Crystal; Space group; System; observed; Method; Remark; Cell volume per atom [Å³ per atom]
cerium gallium aluminum silicide (Ce2GaAl4Si); Amm2; -; -; SevenNet-l3i5 (machine-learned potential); doubtful: it relaxed to a cell whose proportions differ from the given one's by over 8%; 19.9
titanium iridium germanide (TiIrGe); Pnma; -; -; DFT (PBEsol); -; 15.0
barium lanthanum titanium oxide (BaLaTi2O6); P4/mmm; at p = 5 GPa; -; DFT (PBEsol); -; 12.0
Sr2SnTe3; P-3m1; -; -; DFT-LDA; -; 33.5
Cu3NbS4; I-42m; -; Cu3NbS4 (P-43m): volume 20.80 Å³/atom (294 K, diffraction); r2SCAN meta-GGA; -; 18.7
Au-Pd-Ni-Sn compound AuPd2NiSn2; P3m1; -; -; HSE06 hybrid DFT; -; 16.4
TlSe-type In0.5Ga0.5Se; -; +2.4% uniaxial strain parallel to [110]; -; PET-OMAD-S (machine-learned potential); -; 24.9
Au-Mg compound Au3Mg4; I4/mmm; biaxial ε∥ = +3.6%, (110) plane; -; DFT (PBEsol); -; 19.2
BaCa3S4; P4/mmm; -; -; MS0; -; 26.3
Nb4W2CoCu; R-3m; -; -; r2SCAN meta-GGA; -; 16.0
scandium tantalum carbide (Sc2TaC2); C2/c; -; -; r2SCAN meta-GGA; -; 14.6
Rb2AuCuSe2; C2/m; -; -; DFT (PBEsol); -; 33.3
Sc-Ru-Co compound Sc4RuCo; I422; at p = 4 GPa; -; HSEsol; -; 18.0
silver cobalt tin sulfide (Ag2CoSnS4); I-4; -; -; PET-OMat-S (machine-learned potential); -; 22.9
Ba-Mg-Zn-Ga compound BaMgZnGa2; F222; -; -; r2SCAN meta-GGA; -; 23.7
bismuth tantalum niobium oxide (Bi2TaNbO8); P2/c; -; -; r2SCAN meta-GGA; -; 15.7
Al2Ga2N3P; R3m; biaxial ε∥ = -0.5%, (0001) plane; -; r2SCAN meta-GGA; -; 12.7
calcium bismuth oxide (Ca5Bi2O2); P4/mmm; -; -; HSE06 hybrid DFT; -; 24.3
TlSbF6; R-3; -; -; r2SCAN meta-GGA; -; 15.9
Ir3AgCu4; Cm; -; -; r2SCAN meta-GGA; -; 13.5
tantalum niobium tungsten selenide (TaNb2WSe8); Imm2; -; -; r2SCAN+rVV10; -; 21.7
Cr-Ir compound CrIr2; C2/m; -; -; MACE-MPA-0 (machine-learned potential); -; 13.5
Co-Pt compound CoPt7; Fm-3m; biaxial ε∥ = -1%, (001) plane; -; HSE06 hybrid DFT; doubtful; 14.8
Pt2Re2Se5Te3; P3m1; -; -; rev-vdW-DF2; -; 22.6
hafnium palladium silicide (Hf3PdSi3); C2/m; -; -; MACE-MPA-0 (machine-learned potential); -; 16.8
lithium iridium silver oxide (LiIr2AgO6); R3; +1% uniaxial strain parallel to [11-20]; -; DFT (PBEsol); -; 10.6
MgZn3Te4; P-43m; -; -; DFT (PBEsol); -; 29.3
LaAu2GaO4; C2/m; -; -; r2SCAN meta-GGA; -; 15.6
C12H6Se6; C2/c; at p = 8 GPa; C12H6Se6 (C2/c) at ambient pressure: volume 16.01 Å³/atom (295 K, diffraction); BEEF-vdW; doubtful: the cell isn't fully relaxed; 11.8
1T-HfTe2; P-3m1; -; -; r2SCAN+D3(BJ); -; 30.7
Al5AsSb4; I-4; -; -; r2SCAN meta-GGA; -; 28.1
hafnium tantalum fluoride (HfTaF6); Fm-3m; -; -; DFT (PBEsol); doubtful: a missing or small moment may come from starting with too little spin, or none; 17.3